Calculated properties

V2NbTa2C5 in Immm, (010) surface, 4.4 Å film by rev-vdW-DF2 (remark: doubtful: it includes the strain energy of another functional's geometry) -> E_surf 1.95 J/m2
Si5C4Ge in Cm, As substituting for C (site 3 of 4), 1 in 12 by r2SCAN -> density of states N(E) averaged over approximately E_F ± 0.4 eV 0.122 states/eV per atom
CoNiSi4 in R-3m by PBEsol -> length of lattice vector a 3.771 Å, cell parameter along the c axis 18.50 Å
Fe2CoNi in I4/mmm by MEAM (force field) (remark: doubtful: it relaxed to a cell whose proportions differ from the given one's by over 8%) -> frequency of the lowest Γ-point optical mode (negative values denote imaginary frequencies) 167.3 cm⁻¹
GeSiO₄(100) surface in P-42₁m, #113, 8.6 Å slab by MACE-MPA-0 (machine-learned potential) -> E_surf 0.95 J/m2
GeSi3O8 in C2 by r2SCAN -> m_e* 0.57 mₑ
ZrReSi(10-10) surface in P-62m, #189, 6.0 Å slab by PBEsol -> computed bandgap energy 0.00 eV
TaSn₃Se₈, Sb at the Sn position (site 1 of 2) in a sheet, 1-in-6 replacement by PBEsol -> work function Φ 5.48 eV
Ga₆N₅As in P3m1, #156 by PBEsol -> length of lattice vector a 3.268 Å, cell parameter along the c axis 16.71 Å
GaAl₆BP₈ in P-42m, #111, neutral P monovacancy (next to 3 Al and 1 Ga), 32-atom host supercell, chemical potentials taken from the elemental phases by MACE-MPA-0 (machine-learned potential) -> defect formation enthalpy ΔH_f 3.00 eV
NiAgIn₄ in I422, #97 by SevenNet-0 (machine-learned potential) -> formation energy -0.05 eV/atom
Zr₂RuFeSe₂ in R3m, #160, As at the Se position (next to 3 Fe, 1 Ru and 6 Zr), doped with 12.5% arsenic by PBE -> length of lattice vector a 4.222 Å, cell parameter along the c axis 20.81 Å, mean distance between the dopant and its 10 nearest neighbours 2.799 Å, volumetric strain based on volume per atom -0.037 %
rocksalt HfN by PBEsol -> density of states N(E) averaged over approximately E_F ± 0.4 eV 0.305 states/eV per atom
CdHgSe2 in P3m1, (11-20) surface, 6.6 Å film by PBE -> E_surf 0.18 J/m2
TaNbN2 in Imm2, (010) surface, 7.2 Å film by LDA -> work function Φ 4.98 eV
V₂CN(110) surface in P4/mmm, #123, 4.1 Å slab by PBE -> work function Φ 3.71 eV
ZrTiSi₄(110) surface in F222, #22, 4.3 Å slab by PBE -> density of states N(E) averaged over approximately E_F ± 0.2 eV 0.464 states/eV per atom
SnSi₃C₄ in P3m1, #156, N at the C position (site 1 of 4), (0001) biaxial strain ε_∥ = -1.5% (ordered-cell indexing), 1 of 16 sublattice sites by PBEsol -> length of lattice vector a 3.147 Å, cell parameter along the c axis 10.55 Å, mean distance between the dopant and its 4 nearest neighbours 1.942 Å, volumetric strain based on volume per atom -0.333 %
Nb2CO in R-3m, neutral O vacancy, 28-atom cell by PBEsol -> density of states N(E) averaged over approximately E_F ± 0.4 eV 0.363 states/eV per atom
Y₂Sc₃InN₆ in Pm, #6, neutral N monovacancy (site 6 of 6), 36-atom host supercell, chemical potentials taken from the elemental phases by r2SCAN (remark: doubtful: it includes the strain energy of another functional's geometry) -> defect formation enthalpy ΔH_f 3.39 eV
CdBiS₂Br(100) surface in C2/m, #12, 13.3 Å slab by r2SCAN -> E_vac − E_VBM 5.36 eV
WRuO₄ in Cmmm, #65 by PET-MAD-S 1.6 (machine-learned potential) -> volume 10.9 Å³ per atom
ZrTiSi₂ in Pmn2₁, #31, neutral Zr self-interstitial, 32-atom host supercell, chemical potentials taken from the elemental phases by PET-OMat-S (machine-learned potential) -> defect formation enthalpy ΔH_f 4.29 eV
PdSe₂(010) surface in Pa-3, #205, 6.3 Å slab by PBE -> work function Φ 4.93 eV [lab value: PdSe2 (puckered pentagonal layered, Pbca): work function 4.88 eV (film, 20 layers, Kelvin probe force microscopy)]
fcc Co, neutral Co vacancy, 27-atom supercell by RPBE -> density of states N(E) averaged over approximately E_F ± 0.4 eV 1.117 states/eV per atom, spin polarization around the Fermi energy -67.50 %, net spin magnetisation per cell 42.47 μB, maximum site-projected spin moment 1.690 μB
HfGeN₂O(010) surface in Cc, #9, 9.3 Å slab by PBE -> electron affinity χ 2.88 eV
HfSSe in P-6m2, #187, Cl at the Se position, 1-in-8 replacement by PW91 (remark: doubtful: it includes the strain energy of another functional's geometry) -> substitutional energy -0.88 eV
SnHfPtSe₆, two-dimensional crystal by PBEsol -> formation energy -0.65 eV/atom
Ba2Li2CS in P-6m2, neutral C vacancy, 24-atom cell by PBEsol (remark: doubtful: the moment doesn't fit the electron count, so bands are partly filled on this k-mesh) -> net spin magnetisation per cell 1.435 μB, maximum site-projected spin moment 0.026 μB
CaF2-type CoSi₂(111) surface, 15.3 Å slab by PBE -> density of states N(E) averaged over approximately E_F ± 0.2 eV 0.450 states/eV per atom
Al₃In₃WO₁₂ in R3, #146 by r2SCAN (remark: doubtful: it includes the strain energy of another functional's geometry) -> formation energy -2.43 eV/atom
Mg3P2 in P-3m1, (11-20) surface, 12.4 Å film by PBEsol -> mean NN distance 2.554 Å, film thickness t from the outermost nuclear positions 10.51 Å, minimum nearest-neighbour distance 2.498 Å